[PBEsol] Hf6Al2CN (space group C2/m): density of states within about 0.2 eV of the Fermi level = 0.506 states/eV per atom
[LDA] (10-10)-oriented rubidium graphite surface (space group P6/mmm), t_film = 8.6 Å: work function = 3.4 eV
[PBE] A15 Ta3Sn (remark: doubtful: the average over energy may be far from the value at the Fermi level itself, and can even change the other way): density of states within about 0.4 eV of the Fermi level = 0.901 states/eV per atom
[r2SCAN] (11-20)-oriented AlBAs2 surface (space group R3m), t_film = 7.4 Å (remark: doubtful: it includes the strain energy of another functional's geometry): surface energy = 0.7 J/m2
[r²SCAN+rVV10] GeIn2Te4 (space group R3m), freestanding sheet, 1-layer slab: calculated band gap = 0.0 eV
[MACE-MPA-0 (machine-learned potential)] Li2TaNbO6 (space group R3), neutral O interstitial, 40-atom cell, from the pure elements: formation energy = 1.7 eV
[PBEsol] Pb3CdSn2TeSe5 (space group Cmmm): density = 7.490 g/cm³, mean distance to the nearest neighbour = 2.933 Å, lattice constant a = 6.089 Å, lattice constant b = 18.09 Å, lattice constant c = 6.013 Å, mean distance from Te to its 6 nearest neighbours = 3.044 Å
[PBEsol] (100)-oriented RuCuAl4 surface (space group I422), t_film = 12.0 Å: work function = 4.2 eV
[HSE06@PBE] indium monoselenide (space group R3m), freestanding sheet, layer count 3: electron affinity = 4.4 eV [experiment: InSe (layered, R3m): electron affinity = 4.45 eV (few layers)]
[optB86b-vdW] Co2CuAg (space group Pmm2): density of states within about 0.4 eV of the Fermi level = 1.056 states/eV per atom, spin polarisation near the Fermi level = -68.69 %, largest spin moment on one atom = 1.613 μB
[HSE06] wurtzite AlP (space group P63mc), (10-10) surface, 13.5 Å film (remark: doubtful: the step to a band edge, which was taken from another method's bands, may not hold here): electron affinity = 3.7 eV
[PBE] (11-20)-oriented cesium hexafluorobismuthate surface (space group R-3), t_film = 4.0 Å (remark: doubtful: it includes the strain energy of another functional's geometry): surface energy = 0.1 J/m2
[HSE06@PBE] BGaAlP3 (space group Imm2): calculated band gap = 1.5 eV
[PBE] MgZnSn2O6 (space group R3): calculated band gap = 2.0 eV
[SevenNet-l3i5 (machine-learned potential)] ilmenite zinc metastannate, neutral Zn-site vacancy, 40-site supercell, all Δμ = 0 relative to the elemental phases: formation energy = 5.1 eV
[HSE06@PBE] Sn2S3Se (space group P21/m): calculated smallest direct gap = 1.661 eV